Simulation summary

formula & symmetry & functional & volume [Å³ per atom] & experiment \\
\hline
ZrSb2 & Pnma & r2SCAN+rVV10 & 24.0 & ZrSb2 (Pnnm): volume 24.13 Å³/atom (diffraction) \\
Ag2PdCl4 & P4/mmm, No. 123 & r²SCAN & 22.6 & Ag2PdCl4 (Cmce): volume 23.43 Å³/atom (diffraction) \\
ordered Ba1.5Ca0.5PBr & Cm, No. 8 & r2SCAN+rVV10 & 34.3 & - \\
Sc3B2NS & R3m, No. 160 & r²SCAN & 12.4 & - \\
K2PtAs2S6 & P-3, No. 147 & r²SCAN & 24.0 & - \\
Sn4O(PO4)2 & P2_1, No. 4 & r2SCAN+rVV10 & 15.4 & - \\
CaIn2Sn & I4/mmm, No. 139 & r²SCAN & 26.2 & - \\
antiperovskite Fe3CuN & - & r²SCAN & 10.8 & - \\
SrLaAlO4 & I4mm, No. 107 & r²SCAN & 12.7 & - \\
Ca2Mg5Si4 & Immm, No. 71 & r²SCAN & 21.2 & - \\
LaCdIn & P-62m, No. 189 & r²SCAN & 27.9 & - \\
PbTaS2 & P-6m2 & rev-vdW-DF2 & 21.8 & - \\
NaSbO2 & C2/m, No. 12 & r²SCAN & 15.7 & - \\
LaPd2Ga2 & I4/mmm, No. 139 & r²SCAN & 19.7 & - \\
NaMoO3 & Pm-3m & r²SCAN & 11.6 & - \\
Ca3Mg3Te2O12 & R3, No. 146 & r²SCAN & 11.6 & - \\
TlCuCdSe2 & I-4m2, No. 119 & r²SCAN & 24.5 & - \\
YMgNi & Cmcm & r²SCAN & 21.2 & - \\
LiAlF4 & I-4, No. 82 & r2SCAN+rVV10 & 20.9 & - \\
TlI-type SnS & - & rev-vdW-DF2 & 24.1 & SnS (Pnma): volume 24.19 Å³/atom (diffraction) \\
NaMg4AlP4 & C2/m, No. 12 & LAK & 19.8 & - \\
Lu2Y2ThIn3 & Cmcm, No. 63 & r²SCAN & 28.6 & - \\
MgGa2Ge2O8 & P-3, No. 147 & r²SCAN & 12.7 & - \\
Na2BiCuCl6 & R3 & r²SCAN & 25.9 & - \\